Q: What does B3LYP give for 9R-BaRuO3 (R-3m)?
A: The computed E_g (direct) is 1.34 eV.

Q: What does DFT-LDA give for type-a KCuF3?
A: The volume is 12 Å3/atom.
In experiments on it, the volume is 13.48 Å³/atom (diffraction).

Task: estimate the r2SCANh result for LiCaAlF6 (LiCAF).
Answer: unit cell dimension a 4.977 angstrom and length of lattice vector c 9.649 angstrom
In the lab, it shows a = 5.008, c = 9.643 Å.

Task: estimate the vdW-DF-cx result for alpha-NiS (P63/mmc).
Answer: spin moment of nickel 0.00 μ_B
In the lab, it shows an ordered moment of 1.7 μB (nickel arsenide structure, for Ni, low-temperature antiferromagnetic phase).

Task: estimate the r2SCAN+D3 result for zinc-blende CdTe (F-43m).
Answer: ε(0) 10
Measurements on it find a static permittivity of 10.2 (zincblende, 300 K).

Task: estimate the optB86b-vdW result for ZnWO4 (P2/c).
Answer: sound velocity, longitudinal 5.34 km s⁻¹, transverse sound velocity 2.62 km s⁻¹ and characteristic Debye temperature Θ 389 K

Q: What does BLYP give for cubic KNbO3 (Pm-3m)?
A: The computed energy band gap is 1.5 eV.

Q: What does r2SCAN+rVV10 give for monoclinic Ba2CuTeO6 (C2/m)?
A: The volume is 14 Å3/atom.
As measured, Ba2CuTeO6 (I4/m) has a volume of 13.50 Å³/atom (diffraction).

Task: estimate the vdW-DF2 result for rhombohedral Cs4PbBr6 (remark: without LO-TO splitting).
Answer: ω_max(Γ) 116 cm⁻¹
In experiments on Cs4PbBr6 (R-3c), the highest zone-centre phonon is 126 cm⁻¹ (film, Raman spectroscopy).

Q: What does revPBE give for monoclinic NaAsS2 (P2_1/c) (remark: it relaxed far from the starting structure)?
A: The volume is 27 Å3/atom.
Experiment gives it a volume of 23.00 Å³/atom (diffraction).

Q: What does CAM-B3LYP give for monoclinic Ba2V4Te3O18 (C2/c) (on the r2SCAN structure)?
A: The computed E_g (direct) is 7.29 eV.

Task: estimate the HSE06+D3 result for KF (Fm-3m).
Answer: ΔH_f -2.9 eV/atom
Measurements on it find a formation enthalpy of -134.46 kcal/mol (rock-salt).